Simulation summary

At the DFT-PBE level, AlW2Ti2C3 (space group P3m1) shows an electronic DOS in a window of about ±0.4 eV centered on the Fermi energy of 0.297 states/eV per atom.
At the DFT (LDA) level, PbZnNiFe (space group P4mm) (in the unit cell of FeNiHgPb) shows an electronic DOS in a window of about ±0.2 eV centered on the Fermi energy of 0.971 states/eV per atom, an average v_F of 2.255 10⁵ m/s, a spin polarization P close to the Fermi level of -60.92 % and a maximum atom-resolved spin moment of 2.898 μB.
According to PET-MAD-S 1.6+D3(BJ) (machine-learned potential), tribarium tungstate (space group R-3) has a bulk elastic modulus of 94 GPa.
According to DFT-PBE, griceite (lithium fluoride) (under uniaxial strain of -0.5% in the [001] direction) has a mass per unit volume of 2.581 g cm⁻³, an average nearest-neighbour interatomic distance of 2.019 angstrom, a shortest Li–neighbor distance in the first coordination shell of 2.019 angstrom, a distance from Li to its farthest first-shell neighbor of 2.033 angstrom and an average transverse strain of 0.146 %. As measured, unstrained LiF (cubic, Fm-3m) has a density of 2.635 g/cm³ (293 K).
At the DFT-PBE level, rock-salt lithium hydride (under uniaxial strain of +1% in the [111] direction) shows an ε(0) of 15.1. In the lab, unstrained LiH (Fm-3m) shows a static permittivity of 12.9.
According to MACE-MPA-0 (machine-learned potential), Al3SbAs2 (space group P3m1) ((0001) biaxial strain, ε = -3%) has a min. optical phonon freq. at Γ (imag. as negative) of 55.83 cm-1.
At the PBE+D3(BJ) level, NbInS4 (space group P-6m2) ((0001) biaxial strain, ε = +1.6%) shows a perpendicular strain ε_⊥ along the (0001) normal of -2.802 %.
At the PW91 level, TlBiO3 (space group Pm-3m) shows a cell volume per atom of 16.0 A^3/atom.
According to DFT (LDA), BiAgO2 (space group R-3m) has a cell volume per atom of 17.5 A^3/atom.
According to DFT-PBEsol, V6As5P (space group P-62m) (at 3 GPa) has a relative volume variation of -1.942 %.
At the DFT-PBE level, TiTaCN (space group P3m1) shows an enthalpy of formation of -0.81 eV atom⁻¹.
According to DFT (LDA), CdSn3O4 (space group Pmm2) (remark: doubtful) has an electronic DOS in a window of about ±0.2 eV centered on the Fermi energy of 0.113 states/eV per atom.